r2SCAN run on tetragonal Sn4Sr3Sb (space group I4/mcm) finished: average QTAIM atomic volume of Sr = 21.0 Å3, average QTAIM atomic volume of Sn = 36.8 Å3, average QTAIM atomic volume of Sb = 47.3 Å3
r2SCAN run on monoclinic CdCu2Pr2 (space group C2/m) (remark: 4f levels left out) finished: calculated bandgap energy = 0.00 eV
r2SCAN run on rhombohedral Pt8YCa3 (space group R3m) finished: electric field gradient Vzz at Y = 0.27 ×10²¹ V/m², Y quadrupolar asymmetry parameter ηQ = 0.00
r2SCAN+SOC run on tetragonal Ca4AsS2Br (space group I4/mmm) finished: valence-band spin splitting = 0.00 meV, coefficient α of the SOC-induced valence-band spin splitting = 0.00 eV Å, spin splitting of the conduction band = 0.00 meV, k-linear conduction-band spin-splitting coefficient = 0.00 eV Å
r2SCAN+U run on Ga2V2O7 (space group C2/c) finished: E_VBM − E_VBM(opposite spin) = 2.38 eV, spin splitting between the conduction band edges = 0.90 eV
r2SCAN run on cubic IrFe4W (space group F-43m) finished: unscreened Drude plasma frequency ħω_p = 3.38 eV, lowest plasmon frequency = 18.23 eV, solar absorptivity of the opaque material = 37 %, T_vis of a 10 nm film = 12 %, mean ε2 over 800–2500 nm (interband only, no Drude term) = 57
r2SCAN run on monoclinic AlLa2Ge6 (space group C2/m) finished: number of electrons in occupied 5d states per La atom = 2.2, centroid of the occupied La 5d PDOS (EF = 0) = -2.86 eV, number of electrons in occupied 4f states per La atom = 0.2, centroid of the occupied La 4f PDOS (EF = 0) = -1.79 eV, number of electrons in occupied 3p states per Al atom = 1.9, centroid of the occupied Al 3p PDOS (EF = 0) = -4.77 eV
r2SCAN run on rhombohedral MgPt3S6O24 (space group R3) finished: formation enthalpy = -1.22 eV per atom
r2SCAN run on Sc8Fe2Pt (space group C2/m) finished: Sc 3d partial density of states at the Fermi level per eV per Sc atom = 0.72, Fe 3d partial density of states at the Fermi level per eV per Fe atom = 0.55, Pt 5d partial density of states at the Fermi level per eV per Pt atom = 0.085
r2SCAN run on cubic AlCu2Mg3 (space group Fd-3m) (remark: metallic, and in good metals electrons carry most of the heat) finished: bulk-to-shear modulus ratio = 1.47, longitudinal sound velocity = 6.06 km/s, shear wave velocity = 3.62 km/s, average speed of sound = 4.01 km/s, Debye temperature (ΘD) = 468 K, minimum lattice contribution to the thermal conductivity = 1.1 W/m·K
r2SCAN run on Sc3FeGa3Sn2 (space group P-62m) finished: slope of ln(magnetic moment) vs. ln(volume) = 2.86, bulk modulus B = 79.8 GPa
r2SCAN run on HoPd2Ge2 (space group I4/mmm) finished: bulk modulus B = 126 GPa
r2SCAN run on hexagonal AuBaSi (space group P-6m2) finished: imaginary part of the dielectric constant due to interband transitions at 3 eV = 2.7, imaginary part of the dielectric constant due to interband transitions at 5 eV = 6.9
r2SCAN+SOC run on Rb2NaGaSb2 (space group Ibam) finished: valence-band spin splitting = 0.00 meV, coefficient α of the SOC-induced valence-band spin splitting = 0.00 eV Å, spin splitting of the conduction band = 0.00 meV, k-linear conduction-band spin-splitting coefficient = 0.00 eV Å
r2SCAN+rVV10 run on triclinic C20H34N4O4S2 (space group P-1) finished: formation enthalpy = -0.26 eV per atom
r2SCAN+rVV10 shifted to the HSE06 gap run on triclinic C32H36N2O4S2 (space group P-1) finished: calculated blueshift of the absorption onset from the bandgap = 0.13 eV, threshold energy for direct absorption of 10 per micrometer = 2.87 eV, α_dir(589 nm) = 0.00 per μm, limiting efficiency of a 0.5-micrometre-thick solar cell based on the direct absorption spectrum = 4.0 %
r2SCAN shifted to the HSE06 gap run on tetragonal Zr2Nd2O5S2 (space group I4/mmm) (remark: 4f levels left out) finished: threshold energy for direct absorption of 1 per micrometer = 3.74 eV, calculated blueshift of the absorption onset from the bandgap = 0.42 eV, threshold energy for direct absorption of 10 per micrometer = 4.98 eV, α_dir(589 nm) = 0.00 per μm, limiting efficiency of a 0.5-micrometre-thick solar cell based on the direct absorption spectrum = 1.3 %
r2SCAN run on triclinic IrAuF6 (space group P-1), 193Ir Mössbauer spectrum finished: chemical isomer shift of Ir relative to iridium metal = -1.50 mm/s
r2SCAN run on tetragonal Ga8AuMg2 (space group P4/mmm) finished: Au 5d partial density of states at the Fermi level per eV per Au atom = 0.12, Ga 4s partial density of states at the Fermi level per eV per Ga atom = 0.14, Ga 4p partial density of states at the Fermi level per eV per Ga atom = 0.33
r2SCAN+rVV10 run on tetragonal SnY8Sb5 (space group I-4) finished: Y-projected spin moment magnitude from a calculation with spin-orbit coupling = 0.28 μ_B, net spin moment μS from a spin-orbit calculation = 4.79 μB per formula unit
r2SCAN+U run on monoclinic TiRbP2O7 (space group P2_1/c) finished: me* (6° from c*) = 5.1 mₑ, me* along b = 9.8 mₑ, electron effective mass me* at 6° from a = 21 mₑ
r2SCAN run on LaVSn (space group P4/nmm) finished: average volume per atom = 27.4 Å³ per atom
r2SCAN run on CsK2 (space group P63/mmc) finished: average volume per atom = 92.6 Å³ per atom [measured: volume = 87.50 Å³/atom (diffraction)]
r2SCAN run on orthorhombic ZnLa2Ge3 (space group Fmmm) finished: imaginary part of the dielectric constant due to interband transitions at 0.5 eV = 81, imaginary part of the dielectric constant due to interband transitions at 0.75 eV = 56, imaginary part of the dielectric constant due to interband transitions at 1 eV = 36, imaginary part of the dielectric constant due to interband transitions at 1.25 eV = 29, imaginary part of the dielectric constant due to interband transitions at 1.5 eV = 23, imaginary part of the dielectric constant due to interband transitions at 2 eV = 14